Q: What does PBEsol give for a nanosheet of titanium(III) oxide chloride?
A: The work function is 5.19 eV.

Q: What does PBE give for SrPbTi<sub>2</sub>O<sub>6</sub> (P4/mmm)?
A: The lattice constant a is 3.950 Å, the lattice constant c is 7.908 Å, the density is 6.547 g/cm³, the mean distance to the nearest neighbour is 2.134 Å, the shortest distance from Ti to its first shell of neighbours is 1.962 Å and the longest distance from Ti to its first shell of neighbours is 1.992 Å.

Q: What does revPBE give for NiZnO<sub>2</sub> (Cm) (remark: not the ground state)?
A: The magnetic moment is 0.00 μB/atom.

Task: estimate the PBE result for PtPdF<sub>8</sub> (C2).
Answer: formation energy -1.27 eV/atom

Q: What does PBEsol give for CaCdC<sub>2</sub>O<sub>6</sub> (R-3)?
A: The volume is 11.8 Å³/atom.

Task: estimate the PBE result for CaZn<sub>2</sub>Cu<sub>3</sub> (Cmmm) (under uniaxial strain of -3% in the [100] direction).
Answer: calculated band gap 0.00 eV

Q: What does PET-OMat-S (machine-learned potential) give for Ba2SnTiO6 (P4/mmm) (+3% biaxial strain in the (001) plane)?
A: The lowest optical phonon at the zone centre (negative if imaginary) is -300.6 cm⁻¹.

Q: What does HSE06@PBE give for MgZnO2 (P-4m2)?
A: The calculated smallest direct gap is 3.599 eV.
When MgZnO2 (alloy, P63mc) is measured, the band gap is 4.5 eV (film).

Q: What does PBEsol give for SrBaPb2S6 (I-42m) (at 2 GPa) (remark: doubtful)?
A: The density of states within about 0.2 eV of the Fermi level is 0.086 states/eV per atom.

Q: What does r2SCAN give for Sr2RhO4 (I4/mmm) (remark: doubtful: it includes the strain energy of another functional's geometry)?
A: The formation energy is -2.24 eV/atom.

Task: estimate the PET-OMat-S (machine-learned potential) result for Na<sub>2</sub>Zn<sub>2</sub>CTe (Pmm2).
Answer: formation energy 0.05 eV/atom

Task: estimate the r2SCAN+D3(BJ)-ATM result for Sc<sub>2</sub>InAlO<sub>6</sub> (R3).
Answer: hole mass (harmonic mean over directions) 1.672 m_e